Computed values

Calculations on ZrTiHf2O8 (I-4) with AM05 yield a computed widest gap near the Fermi level of 3.401 eV and a computed gap between filled and empty levels of 3.401 eV.

Calculations on ZrHf2S4Se2 (P1) with DD-RSH-CAM yield a computed widest gap near the Fermi level of 1.625 eV and a computed gap between filled and empty levels of 1.625 eV.

Calculations on Sr2CaNAs (Imma) with HSE06 yield a computed widest gap near the Fermi level of 1.098 eV and a computed gap between filled and empty levels of 1.098 eV.

With r²SCAN0, we obtain for TaLaO4 (Cmc21) a computed widest gap near the Fermi level of 6.078 eV and a computed gap between filled and empty levels of 6.078 eV.

With CAM-B3LYP, we obtain for InAsO4 (I41/amd) a computed widest gap near the Fermi level of 6.894 eV and a computed gap between filled and empty levels of 6.894 eV.

With vdW-DF-cx, we obtain for Al2GaBAs4 (Pmm2) a computed widest gap near the Fermi level of 0.648 eV and a computed gap between filled and empty levels of 0.648 eV.

Calculations on a substitutional arsenic impurity at the aluminum site in 2H-AlAgO2 (5.56% As doping) with HSE06 yield a computed widest gap near the Fermi level of 1.792 eV and a computed gap between filled and empty levels of 1.792 eV. Measurements on undoped AlAgO2 (Pna21) find a band gap of 2.83 eV.

Calculations on a neutral Al interstitial in InGaAl2P4 (Pmm2) (64-atom cell) with r²SCAN+D3(BJ)-ATM yield a computed widest gap near the Fermi level of 1.404 eV and a computed gap between filled and empty levels of 0.000 eV.

Calculations on TiHf2S4Se2 (P-3m1) with HSE06+D3(BJ) yield a computed widest gap near the Fermi level of 0.616 eV and a computed gap between filled and empty levels of 0.616 eV.

With HSE06, we obtain for a neutral hydrogen interstitial defect in Hf3GeO8 (P2/m) (24-atom supercell) a computed widest gap near the Fermi level of 4.008 eV and a computed gap between filled and empty levels of 0.000 eV.

With PBEsol0, we obtain for a neutral P vacancy (site 4 of 4) in GaAl7N4P4 (Cm) (48-atom cell) a computed widest gap near the Fermi level of 0.957 eV, a computed gap between filled and empty levels of 0.957 eV, a net spin moment of the cell of 1 μB and a largest spin moment on one atom of 0.155 μB.

Calculations on a substitutional lanthanum impurity at the titanium site in rutile (TiO2) (25% La doping) with HSE06 (remark: doubtful) yield a computed widest gap near the Fermi level of 2.580 eV. Experiment gives undoped TiO2 (rutile, P42/mnm) a band gap of 3.0 eV.